Simulation summary

Calculations on strontium diazide (Sr(N3)2) (Fddd, orthorhombic) with r2SCAN yield a volume per atom of 14.9 Å³ per atom. With r2SCAN, we obtain for KMoF4 (C2/c) a volume per atom of 15.8 Å³ per atom. Calculations on KTlF4 (I41/a) with PBE yield a volume per atom of 17.5 Å³ per atom. Calculations on Tl2Zn3Se4 (Ibam, orthorhombic) with r2SCAN+rVV10 yield a volume per atom of 24.9 Å³ per atom. Calculations on NaAg3Te2 (P21) with PBE yield a volume per atom of 24.8 Å³ per atom. With r2SCAN+rVV10, we obtain for NaLi2Bi (Fm-3m, cubic) a volume per atom of 20.8 Å³ per atom. With r2SCAN+rVV10, we obtain for NaFe4S4 (Cm, monoclinic) a volume per atom of 19.4 Å³ per atom. Calculations on Ti2TaGaC2 (P63/mmc) with r2SCAN yield a volume per atom of 12.8 Å³ per atom. With r2SCAN, we obtain for BaTaSe3 (P63/mmc) a volume per atom of 26.7 Å³ per atom. Calculations on potassium trithiotellurite (K2TeS3) (Cc, monoclinic) with HSEsol yield a volume per atom of 30.6 Å³ per atom. When K2TeS3 (P21/c) is measured, the volume is 31.75 Å³/atom (293 K, diffraction). With r2SCAN, we obtain for CdPtF4 (I4/mcm, tetragonal) a volume per atom of 13.3 Å³ per atom. Calculations on Zr4SiBi2 (I4/mcm, tetragonal) with PBE yield a volume per atom of 23.3 Å³ per atom. Calculations on AgAuI4 (P21/c, monoclinic) with HSE06+D3 yield a volume per atom of 31.6 Å³ per atom. With r2SCAN+rVV10, we obtain for BaPd2Bi2 (P4/nmm, tetragonal) a volume per atom of 26.1 Å³ per atom. With r2SCAN, we obtain for Ca2Zn2HfN4 (C2/m) a volume per atom of 13.7 Å³ per atom. With r2SCAN, we obtain for HfRe6B3 (P63mc) a volume per atom of 12.4 Å³ per atom. With r2SCAN, we obtain for IrCu (P-6m2, hexagonal) a volume per atom of 13.2 Å³ per atom. Calculations on CsU2O6Cl (Cmmm) with r2SCAN yield a volume per atom of 22.3 Å³ per atom. With r2SCAN, we obtain for Mn2Cu2SbP (P4mm, tetragonal) a volume per atom of 17.1 Å³ per atom. With r2SCAN+U, we obtain for Li3AlMo2O6 (C2/m) a volume per atom of 9.4 Å³ per atom. With r2SCAN, we obtain for TlV5S8 (Cm) a volume per atom of 18.3 Å³ per atom. In the lab, TlV5S8 (C2) shows a volume of 17.02 Å³/atom (diffraction). Calculations on cadmium silicon diarsenide (CdSiAs2) (C222, orthorhombic) with r2SCAN yield a volume per atom of 23.9 Å³ per atom. Calculations on Rb2TlInTe4 (I-4, tetragonal) with r2SCAN+rVV10 yield a volume per atom of 41.1 Å³ per atom. Calculations on Cs6KO2Br (P-6m2, hexagonal) with r2SCAN yield a volume per atom of 50.3 Å³ per atom. With r2SCAN, we obtain for LaCrOS (P4/nmm, tetragonal) a volume per atom of 17.8 Å³ per atom. Calculations on ZrSiTe (P-3m1) with r2SCAN+rVV10 yield a volume per atom of 23.3 Å³ per atom. Measurements on ZrSiTe (P4/nmm) find a volume of 21.58 Å³/atom (diffraction). Calculations on Mg(OH)2·H2O (P1, triclinic) with r2SCAN+D3 yield a volume per atom of 8.1 Å³ per atom. Calculations on V2NiP (I-42m, tetragonal) with PBE yield a volume per atom of 12.2 Å³ per atom. Calculations on NaTaO3 (R-3) (no spin) with r2SCAN yield a volume per atom of 12.8 Å³ per atom. In the lab, NaTaO3 (Pnma) shows a volume of 11.74 Å³/atom (diffraction). Calculations on Cs2AgF6 (Cmc21, orthorhombic) with r2SCAN+rVV10 yield a volume per atom of 18.8 Å³ per atom. With r2SCAN+D4, we obtain for NH4SF3 (P-1, triclinic) a volume per atom of 9.5 Å³ per atom. Calculations on Sc2FeAl (Fm-3m, cubic) with r2SCAN yield a volume per atom of 18.6 Å³ per atom.